[r2SCANh] Cu2ZnSiSe4 (Pmn21): calculated Eg = 1.62 eV [experiment: band gap 2.2 eV (wurtz-stannite, indirect, E parallel to c, extrapolated to 0 K)]
[r2SCAN+U] orthorhombic BiCrO3: calculated Eg = 2.43 eV [experiment: BiCrO3 (C2/c): band gap 2.7 eV (approximate value)]
[r2SCAN0] LaYO2(O2) (P21/m): calculated Eg = 6.37 eV
[HSE06+D3] Sn3Se4 (R-3m): calculated Eg = 0.00 eV
[HSE06] Y2Sc2Ge2O (I4/mmm): calculated Eg = 0.00 eV
[r2SCANh] two-layer pseudowollastonite (CaSiO3) (C2/c): calculated Eg = 6.34 eV
[HSE06] CuBTeS (Cc): calculated Eg = 1.74 eV
[HSE06] AgInS2 (Pna21): calculated Eg = 1.61 eV [experiment: band gap 2.01 eV (10 K, photoluminescence)]
[r2SCAN] Mg4NiBi (C2/c): calculated Eg = 0.00 eV
[HSE06] MgSnP2 (I-42d): calculated Eg = 2.13 eV
[r2SCAN] wakefieldite (YVO4): calculated Eg = 3.33 eV [experiment: band gap 3.8 eV]
[HSE06 with spin-orbit coupling] HfSnO4 (P2/c): calculated Eg = 5.21 eV
[HSE06] Y4InN3 (P63/mmc): calculated Eg = 0.00 eV
[HSE06] Rb2CdO2 (Pbcn): calculated Eg = 2.75 eV
[HSE06] Ti9GeO20 (C2/m): calculated Eg = 3.36 eV
[HSE06] Ho3CuGeS7 (P63) (remark: 4f levels left out): calculated Eg = 2.77 eV
[HSE06] SnV4O12 (C2): calculated Eg = 4.21 eV
[HSE06] Zn5OSe4 (I-4m2): calculated Eg = 2.02 eV
[HSE06] KAlTiO4 (P31c): calculated Eg = 6.01 eV
[HSE06] Ba5O(AsO4)3 (P63/m): calculated Eg = 3.38 eV
[r2SCAN+rVV10] La3GaO (Pm-3m): calculated Eg = 0.00 eV
[HSE06] Mg3SeS2 (P-3m1): calculated Eg = 2.95 eV
[DD-r2SCANH with spin-orbit coupling] Cu2ZnSiTeS3 (P1): calculated Eg = 2.35 eV
[r2SCANh] Na4Cu3FeO8 (R-3m): calculated Eg = 1.57 eV